Q: What does rSCAN give for stishovite (SiO2) [P42/mnm] (-2.4% uniaxial strain along [110])?
A: The computed minimum direct band gap is 6.237 eV.
Experimentally, unstrained SiO2 (P42/mnm) has an optical gap of 8.75 eV (single crystal, 290 K, optical absorption threshold).

Q: What does DFT (PBEsol) give for orthorhombic VNbO$_{5}$ [No. 62]?
A: The computed minimum direct band gap is 1.959 eV.

Q: What does DFT (PBEsol) give for monoclinic Ti$_{2}$ZrHfO$_{8}$ [No. 8]?
A: The computed minimum direct band gap is 3.425 eV.

Q: What does r2SCAN+rVV10 give for orthorhombic Sn$_{3}$SiO$_{8}$ [No. 47] (+2% (010) biaxial strain, out-of-plane dimension fixed)?
A: The computed minimum direct band gap is 1.009 eV.

Task: estimate the GW (G₀W₀@PBE) result for h-MgO [P63/mmc] (-2.4% biaxial strain in the (11-20) plane, other dimensions held).
Answer: computed minimum direct band gap 5.818 eV
Measurements on unstrained MgO (rock-salt, Fm-3m) find a band gap of 7.8 eV (approximate).

Q: What does HSE06@PBE give for rhombohedral NbKO$_{3}$ [No. 160] (uniaxially strained by -2.4% along [11$\bar{2}$0])?
A: The computed minimum direct band gap is 4.620 eV.

Task: estimate the HSEsol result for monoclinic SiGeO$_{4}$ [No. 14].
Answer: computed minimum direct band gap 4.558 eV

Q: What does DFT (PBE) give for phenacite-type Ge$_{3}$N$_{4}$ (relaxed from P63/m)?
A: The computed minimum direct band gap is 2.200 eV.

Task: estimate the PBE0@PBE result for trigonal In$_{4}$Se$_{3}$S [No. 156] (+2% (0001) biaxial strain, out-of-plane dimension fixed).
Answer: computed minimum direct band gap 1.341 eV

Task: estimate the r2SCAN meta-GGA result for cubic SrF2 [Fm-3m] (+1% biaxial strain in the (110) plane).
Answer: computed minimum direct band gap 7.618 eV

Q: What does HSE06@PBE give for monoclinic LuLaSi$_{2}$O$_{7}$ [No. 5]?
A: The computed minimum direct band gap is 6.721 eV.

Q: What does DFT-LDA give for In2AlSb3 [I-4m2]?
A: The computed minimum direct band gap is 0.285 eV.

Task: estimate the HSE06@PBE result for wurtzite AlN [No. 186] (under biaxial strain of -1% in the (0001) plane).
Answer: computed minimum direct band gap 5.608 eV
In experiments on unstrained AlN (wurtzite, P63mc), the band gap is 6.2 eV (300 K, direct).

Task: estimate the DFT (PBE) result for tetragonal TaHf$_{2}$ScO$_{8}$ [No. 82] (under biaxial strain of +3% in the (001) plane).
Answer: computed minimum direct band gap 3.764 eV

Q: What does DFT (PBEsol) give for tetragonal NiKPS$_{4}$ [No. 136] (under biaxial strain of +3% in the (001) plane)?
A: The computed minimum direct band gap is 0.880 eV.

Q: What does PBE+D3 give for wurtzite AlP (at a pressure of 1.5 GPa)?
A: The computed minimum direct band gap is 2.466 eV.
In the lab, AlP (F-43m) at ambient pressure shows a smallest direct gap of 3.62 eV (experimental value from Madelung's handbook).

Q: What does DFT-LDA give for B6O [R-3m] (-4.5% uniaxial strain along [0001])?
A: The computed minimum direct band gap is 2.003 eV.

Task: estimate the r2SCAN+D3(BJ)-ATM result for tetragonal In$_{5}$PAs$_{4}$ [No. 82] (under biaxial strain of -2% in the (001) plane).
Answer: computed minimum direct band gap 0.353 eV

Task: estimate the LDA (VWN) result for 2H-WSe2 [P63/mmc] (at 1.5 GPa).
Answer: computed minimum direct band gap 1.585 eV
Experiment gives WSe2 (2H, P63/mmc) at ambient pressure a smallest direct gap of 1.78 eV (single crystal, 117 K, A exciton series limit, n = 2 to 5, thickness above 200 nm, exciton absorption series).

Q: What does HSE06@PBE give for hexagonal GeSiC$_{2}$ [No. 187]?
A: The computed minimum direct band gap is 2.321 eV.

Q: What does HSE06@PBE give for Na2NbNO6 [R32] (at 5 GPa)?
A: The computed minimum direct band gap is 3.748 eV.

Task: estimate the HSE06@PBE result for Ruddlesden-Popper HfSr$_{2}$O$_{4}$ (+1.6% (100) biaxial strain, out-of-plane dimension fixed).
Answer: computed minimum direct band gap 5.375 eV

Q: What does HSE06 hybrid DFT give for trigonal Ge$_{2}$SbInTe$_{5}$ [No. 156]?
A: The computed minimum direct band gap is 0.814 eV.

Task: estimate the HSE06 hybrid DFT result for Sc3InN4 [Pm-3m] (at 10 GPa).
Answer: computed minimum direct band gap 1.709 eV